Computed values

HSE run on Hf4FeCu3 (Pmmm), Cd substituting for Cu (next to 4 Cu, 2 Fe and 8 Hf), 1 in 12 (remark: doubtful: the cells may differ in a second way, such as a distortion that only some of them made, so their differences needn't come from the stated change) finished: substitution energy = 0.60 eV
TASK run on Sb2S2Se (R-3m) finished: theoretical maximum bandgap in the neighbourhood of the Fermi energy = 1.073 eV, theoretical gap between the highest occupied and lowest unoccupied levels = 1.073 eV [experimental value: Sb2S2Se (alloy, Pnma): band gap = 1.42 eV (film, optical transmission)]
rVV10 run on α-ZrNCl (Pmmn), sheet, number of layers: 1 finished: theoretical E_g = 1.90 eV [experimental value: bulk ZrNCl (R-3m): band gap = 3.0 eV]
r²SCAN run on Hf3Zr2S4Se6, Bi substituting for Hf (next to 6 Se) in a sheet, 1 in 6 finished: workfunction = 6.31 eV
MS-PBEl run on Li-Mo-Os-Al compound LiMoOsAl (F4̄3m), (110)-oriented surface, 4.3 Å slab finished: workfunction = 3.68 eV
r²SCAN+D3(BJ) run on Janus SnSSe, sheet, 2L finished: hole effective mass (harmonic mean over directions) = 0.424 m₀
BEEF-vdW run on Ag5 Br1 F4 (I4/m) finished: theoretical E_g (direct) = 0.631 eV
HSE run on As3 In5 N1 Sb1 (R3m), Te-on-Sb substitution (Te_{Sb}), 1 out of 4 finished: substitution energy = -0.63 eV
GGA-PBEsol run on Ni-Cu compound NiCu₃ (C2/m), neutral missing Cu atom (v_{Cu}) (site 2 of 3), Ni-rich limit, 32-atom supercell finished: energy of formation = 1.50 eV
GGA-PBEsol run on Fe-Co-Pt-Ni compound Fe₂CoPtNi₂ (P4mm), (110)-oriented surface, 7.3 Å slab finished: ⟨d_NN⟩ = 2.425 Å, height difference between the highest and lowest nuclei in the film = 5.692 Å, shortest interatomic distance = 2.380 Å
HISS run on yttrium scandium indium nitride (YScInN₃) (P4/nmm), (100)-oriented surface, 9.9 Å slab finished: theoretical E_g = 1.90 eV
LDA run on Ga-Al compound Ga₂Al (P4/mmm), (001)-oriented surface, 12.2 Å slab (remark: doubtful) finished: workfunction = 4.50 eV
r²SCAN run on Gd-Ni-Pd-In compound GdNi₂Pd₂In (Imm2) finished: N(E) within ~0.4 eV of E_F = 0.629 states/eV per atom, spin polarization P close to the Fermi level = 14.42 %, highest spin magnetic moment among all atomic sites = 6.833 μB
SevenNet-0 (machine-learned potential) run on Gd3Ni3AlGa2 (Amm2) finished: arithmetic mean of the Voigt and Reuss shear moduli = 21.59 GPa, Young's modulus (Voigt–Reuss–Hill average) = 60.15 GPa, maximum zone-centre vibrational frequency of the computational cell = 244.8 cm^-1, ΔH_mix relative to GdNiAl (P6̄2m) and GdNiGa (P6̄2m) = -6.636 meV/atom, Poisson's ratio (Voigt–Reuss–Hill average) = 0.393, longitudinal sound velocity v_l (polycrystalline) = 3.878 km s⁻¹
r²SCAN run on Mg-Hf-Bi compound MgHfBi (P4/nmm) finished: cell length a = 4.354 Å, lattice constant c = 7.559 Å, mass density = 9.541 g cm⁻³, ⟨d_NN⟩ = 3.022 Å, shortest interatomic distance = 2.994 Å
GGA-PBEsol run on Hg2CuTi-type Mn₂CoGe, Ni-on-Ge substitution (Ni_{Ge}), 1 out of 8 (remark: doubtful) finished: net spin magnetisation per cell = 20.17 μB, highest spin magnetic moment among all atomic sites = 2.860 μB
GGA-PBEsol run on lanthanum iron gallium germanide (La₃FeGa₃Ge₂) (P6̄2m), (101̄0)-oriented surface, 18.5 Å slab finished: N(E) within ~0.2 eV of E_F = 0.443 states/eV per atom
r²SCAN+rVV10 run on Th3P4-type Pa₃As₄ finished: N(E) within ~0.4 eV of E_F = 1.614 states/eV per atom
v2-sregTM run on Rh-Ni compound Rh₃Ni (Pm3̄m) finished: net spin moment = 0.55 μ_B/atom
GGA-PBEsol run on Ag3 Br1 I2 (010) surface (Imm2), 6.7 Å slab finished: E_surf = 0.10 J m⁻²
HSEsol run on ytterbium cobalt nickel silicide (YbCoNiSi₂) (F222) finished: net spin moment = 0.21 μ_B/atom
LDA run on Cd3Se2Te (Imm2), (010) surface, 6.6 Å film finished: ionisation energy = 5.52 eV
HSEsol run on P1 S4 Sc4 (110) surface (I4/m), 11.5 Å slab finished: workfunction = 3.54 eV
r²SCAN run on Al1 B1 P2 (100) surface (Pmn2₁), 12.1 Å slab finished: conduction band minimum below the vacuum level = 3.84 eV
GGA-PBEsol run on Pt-Pd-Ni compound PtPd₃Ni₄ (I4/mmm), (100)-oriented surface, 5.7 Å slab finished: net spin moment = 0.57 μ_B/atom
GGA-PBEsol run on barium copper oxide (BaCuO₂) (P3₁21), neutral missing Ba atom (v_{Ba}), 36-site supercell, all Δμ = 0 relative to the elemental phases finished: energy of formation = 5.74 eV
r²SCAN run on titanium tungsten aluminum carbide (Ti₄WAl₂C₃) (R3m), neutral W antisite on the Ti site (W_{Ti}) (site 3 of 4), calculated in a cell of 40 atoms finished: N(E) within ~0.4 eV of E_F = 0.374 states/eV per atom
r²SCAN+rVV10 run on lanthanum zirconium nickel germanide (LaZrNi₂Ge₂) (P3̄m1), (112̄0)-oriented surface, 8.3 Å slab finished: workfunction = 3.96 eV
GGA-PBEsol run on barium lead iodide (BaPbI), neutral missing Pb atom (v_{Pb}) in a sheet, calculated in a cell of 24 atoms (remark: doubtful) finished: net spin magnetisation per cell = 0.500 μB, highest spin magnetic moment among all atomic sites = 0.028 μB
GGA-PBEsol run on Al1 Ga7 N5 P3 (Pm), neutral missing Ga atom (v_{Ga}) (site 1 of 7), calculated in a cell of 32 atoms (remark: doubtful: the moment doesn't fit the electron count, so bands are partly filled on this k-mesh) finished: net spin magnetisation per cell = 0.612 μB, highest spin magnetic moment among all atomic sites = 0.281 μB
BEEF-vdW run on La3Pt4Ge2 (C2/m) (remark: doubtful: it includes the strain energy of another functional's geometry) finished: ΔE_f = -1.05 eV/atom
PET-OMAD-S (machine-learned potential) run on Sc2N (I41/amd), (001) surface, 7.1 Å film finished: E_surf = 1.20 J m⁻²